{"compound": "K2NiF4-type Ba2ZrO4", "method": "Boltzmann equation in r2SCAN", "relative coherence contribution to the lattice thermal conductivity at 300 K (BTE, r2SCAN) [%]": 8.31, "r2SCAN Boltzmann-transport lattice thermal conductivity anisotropy (highest/lowest direction) at 300 K": 1.34, "minimum principal component of κph(300 K) from the BTE at the r²SCAN level [W/mK]": 2.95, "r2SCAN Boltzmann-equation mean phonon linewidth relative to frequency at 300 K [%]": 4.47, "Tr(κL)/3 (r2SCAN, T = 300 K) [W/mK]": 3.61}
{"compound": "CoTa6C3S6", "space_group": "C2/m", "method": "r2SCAN, for the best-conducting or the mean polarisation", "remark": "above a zero of ε1 at 1.81 eV that is too damped to count", "lowest plasmon energy for the most conductive or the average polarisation [eV]": 22.56}
{"compound": "β-Si3N4", "method": "Meep, on r2SCAN with the gap of HSE06", "extinction ratio of the wire grid at 193 nm [dB]": 0.7, "wire-grid polarizer transmittance at 193 nm [%]": 94}
{"compound": "NaCu2PSe4", "space_group": "I-42m", "system": "(112) face", "method": "r²SCAN", "surface energy [J/m^2]": 0.30}
{"compound": "Er3Tl", "space_group": "Pnma", "system": "(100) face", "method": "r²SCAN", "WF [eV]": 3.47}
{"compound": "BaCuTeF", "space_group": "P4/nmm", "method": "HSE06", "calculated lowest direct bandgap [eV]": 2.01, "density [g/cm3]": 6.20, "energy above the convex hull of competing phases [meV/atom]": -24, "lab value": "band gap = 2.3 eV"}
{"compound": "LuSnSbO6", "space_group": "P312", "method": "PBEsol", "compression modulus [GPa]": 156}
{"compound": "CdZn2Te3", "space_group": "Cc", "method": "r²SCAN", "lattice thermal conductivity along the most conductive direction at 300 K (BTE, r2SCAN) [W/mK]": 6.31}
{"compound": "Cd3Ti2O7", "space_group": "Cmc21", "system": "(010) face", "method": "r²SCAN", "surface energy [J/m^2]": 0.83}
{"compound": "ThTaN3", "space_group": "Pnma", "method": "r²SCAN", "V/N [Å^3/atom]": 13.1}
{"compound": "Ta3C2O", "space_group": "C2/m", "method": "r²SCAN", "calculated band gap [eV]": 0.00}
{"compound": "cinnabar-type HgSe", "space_group": "P3221", "method": "r2SCAN+rVV10", "shear modulus G [GPa]": 14, "Young's modulus [GPa]": 36, "lab value": "HgSe (F-43m): shear modulus = 14.8 GPa (isotropic average of measured elastic constants)"}